First-principles data

LaTlS2 [R-3m] by HSE06 => calculated smallest direct gap 3.262 eV, hole mass (harmonic mean over directions) 0.379 m_e
Lu2S3 [Pnma] by r2SCAN+D3(BJ) => calculated smallest direct gap 0.936 eV
fluorite CdF2, uniaxial strain ∥ [111]: -2.25% by evGW@r2SCAN => calculated smallest direct gap 7.636 eV; vs expt.: unstrained CdF2 (Fm-3m): smallest direct gap = 8.4 eV
CdZn2Se3 [P31m] by HSEsol => calculated smallest direct gap 1.843 eV